Calculated properties

formula & space group & system & theory & result & measured \\
\hline
intermetallic MoRh & Amm2 & - & r²SCAN & heat of formation -0.10 eV/atom & - \\
C18H4F4N4Se4 & P-1 & fixed C18H4F4N4S4 cell & HSE06+D3 & computed smallest direct gap 2.154 eV; harmonic average of the effective mass of holes over crystal directions 2.061 m_e & - \\
magnesium lead tin selenide (MgPbSn2Se4) & P2/m & +1.8% shear, axes [100] and [010] & MACE-MPA-0 (machine-learned potential) & elastic strain energy 0.558 meV atom⁻¹; shearing stress (τ) 0.370 GPa & - \\
mercury gallium chloride (HgGaCl4) & P-1 & under 2 GPa pressure & HSE06+D3 & atomic volume 25.2 Å3/atom & - \\
C6H8O5 & P2/c & under 2 GPa pressure & MACE-MPA-0+D3(BJ) (machine-learned potential) & atomic volume 8.2 Å3/atom & C6H8O5 (P2/c) at ambient pressure: volume 8.54 Å³/atom (203 K, diffraction) \\
calcium titanium chloride (CaTiCl6) & R-3 & - & HSE & cell parameter a 6.410 Å; unit cell dimension c 17.51 Å; calculated density 2.404 g/cm³; average nearest-neighbor distance 2.392 Å & - \\
Ti2VTe4 & P-1 & +2.4% biaxial strain in the (001) plane & GGA-PBEsol & atomic volume 23.2 Å3/atom & - \\
SnGePb4 & P-3m1 & at 2 GPa & r²SCAN & volumetric strain -4.986 % & - \\
intermetallic Fe2CoAl2Ga2 & Fmmm & -1.5% isotropic strain within the (001) plane & r²SCAN & atomic volume 12.5 Å3/atom & - \\
MnCr2PbSe6 & R3 & - & TM & DOS within ~0.2 eV of EF 0.306 states/eV per atom; spin polarization near EF 91.56 %; highest spin moment of any atom 3.549 μ_B & - \\
intermetallic ZnPd2In & P63/mmc & - & GAM & lowest zone-center optical phonon frequency (negative if imaginary) 19.71 cm-1 & - \\
Co3Pd2 & P4/mmm & - & EAM (force field) & lowest zone-center optical phonon frequency (negative if imaginary) 55.12 cm-1 & - \\
tungstic oxide (WO3) & P-421m & +1.5% isotropic strain within the (110) plane & DD-RSH-CAM & computed VBM–CBM gap 3.01 eV & unstrained WO3 (P21/c): band gap 2.68 eV (bulk) \\
Co3Zn2Al & I4/mmm & - & GGA-PBEsol & calculated density 8.205 g/cm³; average nearest-neighbor distance 2.441 Å; cell parameter a 3.994 Å; unit cell dimension c 16.98 Å; mean bond length between the Zn site and its 8 nearest neighbours 2.449 Å & - \\
Hf2Rh2Zn & P4/mbm & - & PET-OMat-S (machine-learned potential) & atomic volume 17.9 Å3/atom & - \\
Ni6AgAu & P4/mmm & spins ferromagnetic & r²SCAN & atomic volume 12.3 Å3/atom & - \\